First-principles data

Bi12TiO20 (space group I23) by PBE0 → formation energy from the elements -1.3 eV/atom
Tl2Cu2SnS4 (space group Ibam) by HSE06 → formation energy from the elements -0.4 eV/atom
cubic Laves phase GdIr2 by PBE+D3 → formation energy from the elements -0.8 eV/atom [experimental value: formation enthalpy -210 kJ/mol (powder, direct synthesis calorimetry)]
ZnBr2 (space group I41/acd) by vdW-DF3-opt2 → formation energy from the elements -0.9 eV/atom [experimental value: formation enthalpy -328.7 kJ/mol (298 K)]
CuInTe2 (space group I-42d) by HSE06 → formation energy from the elements -0.4 eV/atom [experimental value: formation enthalpy -107.1 kJ/mol]
TlPbI3 (space group Cmcm) by HSE06 → formation energy from the elements -0.7 eV/atom
chlorargyrite (AgCl) by revPBE+D3 → formation energy from the elements -0.5 eV/atom [experimental value: formation enthalpy -0.65849 eV/atom (298.15 K)]
BaTe4O9 (space group C2/c) by r2SCAN0 → formation energy from the elements -1.4 eV/atom